In experiments on unstrained InPt3 (Pm-3m), the volume is 15.86 Å³/atom (diffraction). When L12 InPt3 ((111) plane strained biaxially by +0.8%) is calculated with DFT (LDA), the volume is 15.8 Å³ per atom.
We ran DFT-PBE on MoTi4C5 in R-3m, No. 166 and found that its density of states N(E) averaged over approximately EF ± 0.2 eV is 0.257 states/eV per atom.
Experimentally, AlAs (F-43m) has a volume of 22.67 Å³/atom (diffraction). When AlAs in Pa-3, No. 205 is calculated with GFN1-xTB (tight binding), the volume is 19.4 Å³ per atom.
We ran DFT (LDA) on ZrSi3C2Ge2 in P3m1, No. 156 and found that its density of states N(E) averaged over approximately EF ± 0.2 eV is 0.331 states/eV per atom.
We ran DFT-r2SCAN on NbTi2MoN4 in P2/m, No. 10 and found that its calculated band gap is 0.00 eV.
When α-GeTe in R3m, No. 160 ((0001) plane strained biaxially by -0.75%) is calculated with revPBE, the total energy per atom referenced to zero strain is 2.070 meV/atom and the ⟨σ∥⟩ (tension positive) is -0.724 GPa.
Experimentally, Rb2TeCl6 (Fm-3m) has a highest zone-centre phonon of 300 cm⁻¹ (powder, Raman). We ran DFT-r2SCAN on vacancy-ordered double perovskite Rb2TeCl6 in Fm-3m, No. 225 (remark: without LO-TO splitting) and found that its highest Γ-point phonon frequency is 292 1/cm.
When Ga6NP5 in C222, No. 21 is calculated with SevenNet-0 (machine-learned potential), the GH is 30.12 GPa, the Hill-averaged Young's modulus is 79.24 GPa, the Hill-averaged Poisson ratio is 0.316, the calculated Vickers hardness (empirical relation) is 4.547 GPa, the isotropic aggregate VP is 5.151 km/s and the shear sound speed (polycrystalline) is 2.674 km/s.
When ordered NiSe0.5S0.5 in P-6m2, No. 187 is calculated with DFT-PBEsol, the formation energy per atom is -0.32 eV/atom.
We ran HSEsol on ordered In0.5Al0.5P0.25Sb0.25As0.5 in C2, No. 5 and found that its calculated band gap is 1.19 eV.
When Ni3Sn3Bi in Cm is calculated with SevenNet-0 (machine-learned potential), the formation energy per atom is -0.19 eV/atom.
When a two-dimensional structure of Bi2Te3 is calculated with revPBE, the effective mass of electrons is 0.10 mₑ.
When ScAlN2 in C2/m (-0.8% biaxial strain in the (010) plane) is calculated with B3LYP, the calculated band gap is 2.34 eV.
We ran RPBE+D3 on ordered Sn0.5Ge0.5N in Ima2, No. 46 ((001) plane strained biaxially by +1%) and found that its hole effective mass (harmonic mean over directions) is 0.651 mₑ.
We ran DFT-r2SCAN on TiSn2S5Se in P3m1 (remark: doubtful) and found that its effective mass of electrons is 1.10 mₑ.
We ran PET-OMAD-S (machine-learned potential) on Co3PtPd2O6 in C2/m, No. 12 ((010) plane strained biaxially by +0.75%) and found that its volume is 10.2 Å³ per atom.